Simulation summary

compound, space group, system, method, average volume per atom [Å3/atom], observed
tetragonal Pt₂NiAl₃, P4/mmm, -, optPBE-vdW, 14.0, -
Ti5Mo3, P4/mmm, -1.5% uniaxial strain along [001], SevenNet-0 (machine-learned potential), 16.0, -
orthorhombic Sb₂InSn, Cmmm, -, HSE06, 28.2, -
Au2Mg, P63/mmc, -, EAM (force field), 18.4, -
cubic UNiCu₄, F4̄3m, -, PBEsol, 13.3, -
trigonal Sc₂In₃YP₆, P3m1, -, MACE-MPA-0 (machine-learned potential), 20.8, -
cubic Cu₃P, Pm3̄m, -, PBEsol+D3(BJ), 19.5, Cu3P (P63cm): volume = 12.48 Å³/atom (diffraction)
ilmenite CdSnO3, R-3, +1% uniaxial strain along [11-20], r²SCAN, 13.0, -
tetragonal YScGe, I4/mmm, -, r²SCAN, 23.3, -
Nb3MoRu2, P4/mmm, -, r²SCAN, 16.1, -
orthorhombic CuSnAgIn, Pmm2, -, SevenNet-0 (machine-learned potential), 20.9, -
monoclinic C₅FeO₅, C2/c, -2% biaxial strain in the (001) plane, r²SCAN+rVV10, 14.4, unstrained C5FeO5 (C2/c): volume = 16.01 Å³/atom (diffraction)
triclinic C₂H₆N₁₀O₂, P1̄, -, r²SCAN+D3(BJ), 8.7, "volume = 8.73 Å³/atom (153 K, diffraction)"
rhombohedral CeIr₃, R3̄m, -, r²SCAN, 17.8, volume = 17.65 Å³/atom (diffraction)
orthorhombic NbMoWReSe₈, Pmm2, +0.75% biaxial strain in the (010) plane, rVV10, 21.7, -
orthorhombic Si₅Ge₄Sn, Imm2, at 2 GPa, PET-OMat-S (machine-learned potential), 22.4, -
tetragonal Nb₂IrGe₂, P4/mbm, -, r²SCAN, 16.1, -
tetragonal CH₄N₂Se, P4/nmm, at 2 GPa, HSE06+D3, 11.2, -
orthorhombic Cu₂ZnGeSTe₃, Aem2, -, r²SCAN, 24.9, -
hexagonal InB₂N₃, P6₃/m, at 1 GPa, r²SCAN+rVV10, 10.7, -
hexagonal TiW₂AlC₂, P6₃/mmc, +1.5% biaxial strain in the (0001) plane, r²SCAN, 12.3, -
orthorhombic Zr₂Zn₃Al₃, Pmmm, -0.75% biaxial strain in the (100) plane, r²SCAN, 16.4, -
rhombohedral Sc₄PtCu₂Ga, R3̄m, -, HSE06, 17.8, -
hexagonal Hf₆CoSe₂, P6̄2m, -, r²SCAN, 18.6, -
monoclinic V₁₀Os, C2/m, -, MACE-MPA-0 (machine-learned potential), 13.5, -
rhombohedral In₄NSb₃, R3m, at 6 GPa, PBEsol, 26.6, -
ZnLuAlTe4, I-4, -, r²SCAN, 34.7, -
CsCl-type CaO, -, -, SevenNet-0 (machine-learned potential), 12.7, "CaO (Fm-3m): volume = 13.94 Å³/atom (298 K, diffraction)"
orthorhombic MnRu₃, Pmmn, +1.2% biaxial strain in the (001) plane, PBEsol, 12.8, -
monoclinic Y₅HfN₆, C2/m, -, MACE-MPA-0 (machine-learned potential), 14.1, -
SrWF6, Fm-3m, -, MS-B86bl, 21.9, -
VNb2WSe8, Pmm2, -, BEEF-vdW, 23.2, -